First-principles data

Crystal	Symmetry	Case	Theory	Remark	Cell volume per atom [Å³/atom]	experimental value
Ti3NbC3	No. 63	-	DFT (PBEsol)	-	11.4	-
Ti2InN MAX phase	-	+3% equibiaxial strain in (0001)	DFT (PBEsol)	-	14.5	-
MgZnSe2	No. 156	uniaxial strain ∥ [0001]: +1.5%	DFT (PBEsol)	-	24.4	-
Hg3Bi3Te5Se	Cm	-	PET-OMAD-S (machine-learned potential)	doubtful: the cells may differ in a second way, such as a distortion that only some of them made, so their differences needn't come from the stated change	29.6	-
Ga5As2Sb3	No. 119	uniaxial strain ∥ [110]: +0.8%	MACE-MPA-0+D3(BJ) (machine-learned potential)	-	26.3	-
La2AgHg	Fm-3m	-	SG4	-	27.4	-
Zn2Pb2GeO8	C2/m	-	MACE-MPA-0+D3(BJ) (machine-learned potential)	-	13.4	-
Al3B5N8	No. 187	-	r2SCAN+D3(BJ)	-	11.5	-
CClN	No. 107	under 1.5 GPa pressure	HSE06+D3	-	20.8	CClN (Pmmn) at ambient pressure: volume = 21.63 Å³/atom (diffraction)
CuSi	No. 71	-	DFT (r2SCAN)	-	13.8	-
CaTiCl6	No. 166	-	r2SCAN+D3(BJ)	doubtful: it relaxed to a cell whose proportions differ from the given one's by over 8%	31.9	-
NbW2S3Se3	P3m1	-	GFN1-xTB (tight binding)	doubtful: it relaxed to a cell whose proportions differ from the given one's by over 8%	17.5	-